DFT results

Crystal & Symmetry & System & experiment & Theory & Remark & Result \\
\hline
KLuS2 & R-3m & Sr substituting for K, 14.3% Sr & KLuS2 (R-3m): optical gap 4.03 eV (at room temperature, by photoluminescence excitation, on Eu-doped single-crystalline platelets) & DFT-PBEsol & - & theoretical widest DOS gap near the Fermi level E_F 2.033 eV; theoretical electronic gap between occupied and empty levels 0.000 eV \\
YLuTa2O8 & #5 & Hf substituting for Ta (site 1 of 2), 1 in 4 & - & DFT-r2SCAN & - & theoretical widest DOS gap near the Fermi level E_F 4.396 eV; theoretical electronic gap between occupied and empty levels 0.000 eV \\
ScSbSeTe2 & #160 & P substituting for Se, 14.3% P & - & PBE+D3(BJ) & - & theoretical widest DOS gap near the Fermi level E_F 0.360 eV; theoretical electronic gap between occupied and empty levels 0.000 eV \\
GaAl4P5 & I-4 & Se substituting for P (next to 4 Al), 6.67% Se & - & vdW-DF-cx & - & theoretical widest DOS gap near the Fermi level E_F 1.573 eV; theoretical electronic gap between occupied and empty levels 0.000 eV \\
LaYAl2O6 & R32 & Bi substituting for Y, 1 in 4 & - & DFT-PBE & - & theoretical widest DOS gap near the Fermi level E_F 3.922 eV; theoretical electronic gap between occupied and empty levels 3.922 eV \\
Ti2N2ClBr & #160 & neutral vacant Ti site (site 2 of 2), 24-atom cell & - & DFT-HSE06 & doubtful & theoretical widest DOS gap near the Fermi level E_F 0.342 eV \\
Sn2Si3GeN8 & #6 & In substituting for Sn (site 1 of 2), 1 in 4 & - & DFT-r2SCAN & - & theoretical widest DOS gap near the Fermi level E_F 2.480 eV; theoretical electronic gap between occupied and empty levels 0.000 eV \\
chalcopyrite LiInSe2 & - & - & LiInSe2 (Pna21): band gap 2.86 eV & HSE06@PBE & - & theoretical widest DOS gap near the Fermi level E_F 2.483 eV; theoretical electronic gap between occupied and empty levels 2.483 eV \\